Calculated properties

| Compound | Symmetry | Theory | Remark | Cell volume per atom [A^3/atom] | lab value |
|---|---|---|---|---|---|
| Ni3Fe | P63/mmc, No. 194 | EAM (force field) | - | 10.4 | Ni3Fe (Pm-3m): volume 11.14 Å³/atom (diffraction) |
| Ag8Al | I4/mmm | PBEsol | - | 16.5 | - |
| Ni6CoPt | P-6m2 | HSE12s | doubtful: the cell isn't fully relaxed | 12.9 | - |
| Fe4NiInGa | Cm, No. 8 | PBEsol | - | 12.5 | - |